Compound, Symmetry, Case, experimental value, Theory, Remark, Result
Ag6Cu5Al, "Amm2, no. 38", "neutral missing copper atom (next to 4 Ag and 8 Cu), 36-atom cell", -, PBEsol, -, DOS near EF (about ±0.4 eV) 0.314 states/eV per atom
Pd2MnTe4, "I41/amd, no. 141", "antimony-for-tellurium substitution, 1 in 16", -, r2SCAN, -, DOS near EF (about ±0.4 eV) 0.616 states/eV per atom; DOS spin polarization near EF -16.72 %; total spin magnetic moment of the cell 14.7 Bohr magnetons; highest spin magnetic moment among all atomic sites 4.192 Bohr magnetons
TaAs, "I41md, no. 109", "tungsten-for-arsenic substitution, 25% W", -, r2SCAN, -, length of lattice vector c 10.69 angstrom; avg. dopant–NN distance (6 neighbors) 2.645 angstrom; ΔV_atom/V_atom 0.632 %
Au4InSb3O8, "R-3m, no. 166", -, -, SevenNet-0 (machine-learned potential), -, Hill shear modulus 12.57 GPa; E_Hill 35.78 GPa; C11 89.07 GPa; C12 46.04 GPa; C13 81.48 GPa; C33 206.4 GPa
FeCoPt4Ni3, "Cm, no. 8", -, -, PBEsol, -, average distance between Fe and its 12 nearest neighbours 2.625 angstrom; average distance between Co and its 12 nearest neighbours 2.617 angstrom
CaAg4P2, P42/mnm, "neutral Ag-on-Ca antisite, 28-atom cell, from the pure elements", -, r2SCAN, -, energy of formation 3.85 eV
Co6NiSi7, "C2/m, no. 12", "neutral missing cobalt atom (site 2 of 3), 28-atom cell, from the pure elements", -, r2SCAN, doubtful: it includes the strain energy of another functional's geometry, energy of formation 0.72 eV
Cu3Nb2O8, "P-1, no. 2", "molybdenum-for-niobium substitution, 1 in 4", "Cu3Nb2O8 (P-1): band gap 2.5 eV (film, 145 nm, 295 K, UV-vis absorption edge)", HSE06, not the ground state; doubtful, calculated width of the largest electronic gap close to EF 1.738 eV
MgS2 (11-20) surface, "R-3m, no. 166", 7.9 Å film, -, HSE06@PBE, -, valence band maximum below the vacuum level 5.86 eV
YMn3Al4O12, "Im-3, no. 204", -, -, PBEsol+DMFT, not the ground state, largest screened d-shell local moment in the paramagnetic phase 3.963 Bohr magnetons; instantaneous d-shell moment (maximum over sites) 4.038 Bohr magnetons
NiAs-type NbS (11-20) surface, -, 8.1 Å film, -, PBEsol, -, surface energy 1.41 J/m²
YbAl3, -, "thin (311)-oriented layer, about 8 Å thick", -, LDA, -, DOS near EF (about ±0.2 eV) 0.494 states/eV per atom
Fr2ZnF4, "I4/mmm, no. 139", "chlorine-for-fluorine substitution (next to 1 Zn), 1 in 20", -, r2SCAN, -, lattice parameter a 4.371 angstrom; length of lattice vector c 15.26 angstrom; ⟨dNN⟩ at the dopant site 2.329 angstrom; ΔV_atom/V_atom 4.332 %
Co4Pd3Pt2Ni4, "Cm, no. 8", -, -, EAM (force field), -, bulk elastic modulus 188 GPa
CaLaS2, -, "thin (110)-oriented layer, about 12 Å thick ({100} on the underlying cubic axes), with Sr for the outermost Ca", -, r2SCAN, -, vacuum work function 1.65 eV
spinel MgGa2O4, -, -, "C11 280.18 GPa (spinel, single crystal, 295 K, resonant ultrasound spectroscopy), C12 148 GPa (spinel, single crystal, 295 K, resonant ultrasound spectroscopy), C44 130 GPa (spinel, single crystal, 295 K, resonant ultrasound spectroscopy)", r2SCAN, -, Hill shear modulus 86.70 GPa; E_Hill 225.2 GPa; C11 258.1 GPa; C12 150.9 GPa; C44 119.7 GPa; Poisson's ratio (Hill) 0.299